Simulation summary

crystal, symmetry, case, theory, remark, result, expt.
Pb₃HfTi₂O₉, "P4mm, no. 99", -, MACE-MPA-0 (machine-learned potential), -, frequency of the lowest Γ-point optical mode (negative values denote imaginary frequencies) 13.89 cm^-1, -
Co₂NiAs₃, "P6₃/mcm, no. 193", -, DFT (PBE), -, largest local magnetic moment (spin contribution) 0.000 μ_B, -
TiCoIrAl, "Pmmm, no. 47", -, LAK, -, "near-Fermi-level density of states (DOS, window half-width ≈ 0.2 eV) 0.353 states/eV per atom; mean Fermi speed 4.804 10⁵ m/s", -
SnSSe, "Cc, no. 9", +1.6% uniaxial strain along [010], DFT (PBE), -, average electron effective mass 0.34 mₑ, -
corundum-type Ga₂O₃, -, -, PBE0@PBE, -, computed band-gap energy 5.15 eV, "band gap 5.1 eV (α, corundum)"
Ta₂NbSi₆, "C222, no. 21", -, DFT (PBE), -, volume 14.7 Å³/atom, -
ZrTiNbN3, Imm2, -1.5% uniaxial strain along [100], PET-OMAD-S (machine-learned potential), -, volume 10.5 Å³/atom, -
Ba₂Au₃Bi₃O₈, "R32, no. 155", -, MACE-MPA-0 (machine-learned potential), -, volume 17.8 Å³/atom, -
Ge₂Ga₂Te₅, "P3̄m1, no. 164", -, PET-OMat-S (machine-learned potential), doubtful: it includes the strain energy of another functional's geometry, heat of formation -0.13 eV/atom, -
GaAlNSb, "Pmc2₁, no. 26", on the lattice of GaAlNAs, DFT-LDA, -, "near-Fermi-level density of states (DOS, window half-width ≈ 0.2 eV) 0.154 states/eV per atom", -
Cr₂Te₃, "R3̄, no. 148", -, r2SCAN+rVV10, doubtful, "near-Fermi-level density of states (DOS, window half-width ≈ 0.2 eV) 0.203 states/eV per atom; spin polarization around the Fermi energy 59.01 %", -
In7AlAs8, Pmm2, +1.5% biaxial strain in the (001) plane, r2SCAN meta-GGA, -, "total energy per atom referenced to zero strain 3.118 meV per atom; average in-plane normal stress (+ tensile, − compressive) 1.194 GPa", -
LaYO₃, "P3m1, no. 156", -0.5% biaxial strain in the (10-10) plane, DFT (PBEsol), -, frequency of the lowest Γ-point optical mode (negative values denote imaginary frequencies) 120.4 cm^-1, -
FeCo, "P6̄m2, no. 187", on the lattice of FePd, DFT (PBE), -, "near-Fermi-level density of states (DOS, window half-width ≈ 0.2 eV) 1.951 states/eV per atom; mean Fermi speed 1.765 10⁵ m/s; spin polarization around the Fermi energy -82.83 %; largest local magnetic moment (spin contribution) 2.797 μ_B", "unstrained FeCo (CuZn type, Pm-3m): ordered moment 3 μB (for Fe, ordered state)"
ordered Mg₀.₇₅Zn₀.₂₅O, "Cmmm, no. 65", -, DFT (PBE), -, volume 9.8 Å³/atom, -
Mn₃FeNi₁₂, "P4/mmm, no. 123", +4.5% biaxial strain in the (001) plane, RPBE, -, "near-Fermi-level density of states (DOS, window half-width ≈ 0.4 eV) 0.900 states/eV per atom; spin polarization around the Fermi energy -9.52 %; largest local magnetic moment (spin contribution) 3.272 μ_B", -
B2NP, R3m, -, PET-MAD-S 1.6 (machine-learned potential), -, G_Hill 163.3 GPa; E_Hill 395.3 GPa; C11 388.3 GPa; C12 134.8 GPa; C13 99.87 GPa; C33 631.1 GPa, -
CdMnSSe, Cm, -, SevenNet-l3i5 (machine-learned potential), doubtful, volume 26.1 Å³/atom, -
SnGeSi₂O₈, "P1, no. 1", -, HSE06@PBE, -, computed band-gap energy 4.88 eV, -
LiInO2, I41/amd, +2.4% biaxial strain in the (001) plane, HSE06@PBE, -, computed band-gap energy 3.39 eV, "unstrained LiInO2 (tetragonal, I41/amd): band gap 4.0 eV (powder, UV-vis diffuse reflectance)"
MnFePdNi, "P3m1, no. 156", -, r2SCAN meta-GGA, -, "near-Fermi-level density of states (DOS, window half-width ≈ 0.2 eV) 1.239 states/eV per atom; mean Fermi speed 2.738 10⁵ m/s", -
W₂Ti, "Fmmm, no. 69", -, DFT (PBE), -, volume 16.2 Å³/atom, -
Na₃Cu₅O₄, "Cm, no. 8", "-2.4% biaxial strain in the (001) plane, other dimensions held", RPBE, -, computed band-gap energy 0.99 eV, -
SrHfZn6Ge3, P-6, +0.8% biaxial strain in the (0001) plane, DFT (PBEsol), -, volume 17.6 Å³/atom, -
Bi₂Sb₄Se₆Te₃, -, "2D form, +1.2% biaxial strain in its plane", PBE+D3(BJ), -, ionization potential 5.63 eV, -
AuCuSnBi, "P3m1, no. 156", -, DFT (PBE), without LO-TO splitting, highest-frequency Γ mode without LO–TO splitting 179 cm^-1, -
Fe₉PtNi₂, "P4/mmm, no. 123", -, MACE-MPA-0 (machine-learned potential), -, bulk modulus 192 GPa, -
Hf3Se2Te4, P3m1, on the lattice of Ti3Se2Te4, PBE+D3(BJ), -, "average nearest-neighbor distance 2.731 Å; ⟨dNN⟩ (Hf site, 6-fold coordination) 2.755 Å", -
ScInGaBN₄, "P2/m, no. 10", -, DFT (PBEsol), -, average electron effective mass 0.32 mₑ, -
CsCl-type CoAl, -, +1.5% uniaxial strain along [111], DFT (PBEsol), without LO-TO splitting, highest-frequency Γ mode without LO–TO splitting 344 cm^-1, -
Ga₂Al₄NSb₅, "P3m1, no. 156", -, DFT (PBE), doubtful: it includes the strain energy of another functional's geometry, heat of formation 0.01 eV/atom, -
PdSi₄, "Ccce, no. 68", -, DFT (PBE), -, computed band-gap energy 0.00 eV, -